Calculated properties

At the r²SCAN+rVV10 level, ordered GeSe₀.₇₅Te₀.₂₅ in Pm ((001) biaxial strain, ε∥ = -3%, ε⊥ = 0) (remark: doubtful: the gap is so narrow that the bands may be crossed or inverted) shows a calculated bandgap of 0.1 eV. At the DFT-PBE level, GaSn in Pm-3m shows a DOS within ~0.2 eV of EF of 0.487 states/eV per atom, an average Fermi velocity of 13.42 10⁵ m/s and an energy difference ΔE with respect to the Imm2 phase of -8.28 meV per atom. According to DFT-PBEsol, CaMn2P2 in P-3m1 (on the lattice of SrMn2P2) has a total magnetic moment per atom of 0.7 μB/atom. According to SevenNet-l3i5 (machine-learned potential), ordered Y₂Al₀.₅Ga₀.₅N₃ in Cm has a Hill-averaged shear modulus GH of 37.64 GPa, a polycrystalline Young's modulus (Hill) of 101.7 GPa, a νH of 0.351, a polycrystalline longitudinal elastic wave velocity vl of 5.876 km/s, a shear sound speed (polycrystalline) of 2.817 km/s and an elastic Debye temperature θD of 377.0 K. At the DFT-PBEsol level, MgCdMnO₃ in P3m1 shows a DOS within ~0.4 eV of EF of 0.102 states/eV per atom, a spin polarization near EF of 56.38 % and a largest local spin magnetic moment μ_spin of 4.311 Bohr magnetons. At the DFT-PBEsol level, a 2D sheet of SnPtSe₄ (-2% in-plane biaxial strain) shows an E_strained − E_unstrained of 9.101 meV per atom and an average in-plane stress (tensile positive) of -1.861 N/m. At the DFT-PBEsol level, a 2D sheet of VMoS₄ (fixed WMoS₄ cell) shows a calculated bandgap of 0.0 eV. At the MACE-MPA-0 (machine-learned potential) level, NbMoCN in P3m1 shows a K0 of 330 GPa. According to DFT-PBEsol, cubic rubidium lead iodide in Pm3̄m has a stiffness matrix element C44 of 2.99 GPa, a νH of 0.321, a polycrystalline longitudinal elastic wave velocity vl of 2.389 km/s, a shear sound speed (polycrystalline) of 1.227 km/s and an elastic Debye temperature θD of 112.3 K. According to DFT-PBE, titanium in Im3̄m has a DOS within ~0.2 eV of EF of 2.145 states/eV per atom and an average Fermi velocity of 3.053 10⁵ m/s. According to HSE06@PBE, YGaAlN₃ in Cm (sheared by +1.5% between the [001] and [100] axes) has a calculated bandgap of 3.6 eV. According to DFT-PBEsol, α-aluminum oxide in R3̄c (biaxial ε∥ = -3.6%, (0001) plane) has a direction-averaged hole mass mh (harmonic mean) of 1.125 m0. At the DFT-PBEsol level, gallium arsenide in P6₃/mmc shows a DOS within ~0.2 eV of EF of 0.423 states/eV per atom and an energy difference ΔE with respect to the wurtzite phase of 274.1 meV per atom. According to PBE+D3, RbBi2 in Fd-3m (on the lattice of CsBi2) has a calculated bandgap of 0.0 eV. Experimentally, unstrained RbBi2 (Fd-3m) has a band gap of 0 eV (a metal, no gap). According to DFT-PBEsol, Al2NP in R-3m has a volume per atom of 12 A^3/atom. According to DFT (r2SCAN), ordered Sn₀.₁₂₅Si₀.₈₇₅C in Cm (P = 6 GPa) has a volume per atom of 11 A^3/atom. At the PET-OMat-S (machine-learned potential) level, W3Ni in Pm-3m (remark: without LO-TO splitting) shows a highest Γ-point phonon frequency of 223 1/cm. According to DFT-PBE, Ag2CoAl in Fm-3m has a total magnetic moment per atom of 0.4 μB/atom. At the PW91 level, a 2D sheet of NbMoS₄ (+2% in-plane uniaxial strain perpendicular to the shortest lattice vector) shows a DOS within ~0.2 eV of EF of 0.487 states/eV per atom, an E_strained − E_unstrained of 3.806 meV per atom and a uniaxial stress as force per unit width (positive for tension) of 2.056 N/m. At the DFT-PBEsol level, ordered Mg₀.₂₅Cd₀.₂₅Zn₀.₅S in Pm shows an average distance from the S site to its 4 nearest neighbors of 2.407 Å. According to DFT-PBE, Ti₂TaC₂Si in P6₃mc (biaxial ε∥ = +2.25%, (0001) plane) (remark: doubtful) has an E_strained − E_unstrained of 11.82 meV per atom. According to PET-OMat-S (machine-learned potential), ordered HgS₀.₄Se₀.₄Te₀.₂ in I4̄m2 has a lowest optical phonon frequency at Γ (imaginary shown as negative) of 15.75 1/cm. At the DFT-PBEsol level, ordered Mg₀.₅Zn₀.₅O in Pm shows an effective mass of electrons of 0.26 m0. At the rigid-ion Morse (force field) level, BaSr₂Ti₃O₉ in P3̄m1 (biaxial ε∥ = +1%, (0001) plane) shows an E_strained − E_unstrained of 2.900 meV per atom and an average in-plane stress (σxx + σyy)/2 (tensile > 0) of 3.662 GPa. According to DFT (LDA), a 2D sheet of ordered GaTe₀.₂₅Se₀.₂₅S₀.₅ (+4% in-plane biaxial strain) (remark: doubtful) has an electron affinity χ of 4.8 eV. According to revPBE, molybdenum has a volume per atom of 16 A^3/atom. In experiments on it, the volume is 15.57 Å³/atom (diffraction). According to DFT-PBEsol, ordered Ge₀.₇₅Sn₀.₂₅Se₀.₅Te₀.₅ in Pmmm has a heat of formation of -0.2 eV/atom. At the DFT-PBE level, Hf₂Ti₂C₃N in R3̄m shows a volume per atom of 11 A^3/atom. According to PW91, HfZrS₃O in Pm (remark: doubtful: it includes the strain energy of another functional's geometry) has a relative energy vs. Amm2 ordering of -10.52 meV per atom. According to PBE+D3(BJ), NbWTe₄ in Pmn2₁ (biaxial ε∥ = +2.4%, (100) plane) has a volume per atom of 26 A^3/atom. According to Stillinger-Weber (force field), HgCd₂S₂Se in P3m1 ((0001) biaxial strain, ε∥ = -2.4%, ε⊥ = 0) has an E_strained − E_unstrained of 14.03 meV per atom and an average in-plane stress (σxx + σyy)/2 (tensile > 0) of -3.779 GPa. According to DFT-PBEsol, Bi₂FeAlO₆ in P4/mmm (remark: doubtful) has a total magnetic moment per atom of 0.2 μB/atom.